Calculated properties

| compound | space group | system | observed | method | remark | result |
|---|---|---|---|---|---|---|
| Al5Na2Si2Zr | I4/mmm | - | - | r2SCAN+rVV10 | - | V/N 19.2 Å³ per atom |
| hexagonal WSi2 | P6222 | - | WSi2 (I4/mmm): shear modulus = 204 GPa; WSi2 (tetragonal, I4/mmm): Young's modulus = 438 GPa | r2SCAN | - | shear modulus μ 166 GPa; modulus of elasticity 404 GPa |
| BiScO3 | Pnma | (010) surface | - | r2SCAN | may be polar | E_surf 1.35 J/m^2 |
| ThAl2 | P6/mmm | (10-12) surface | - | r2SCAN | - | E_surf 1.57 J/m^2 |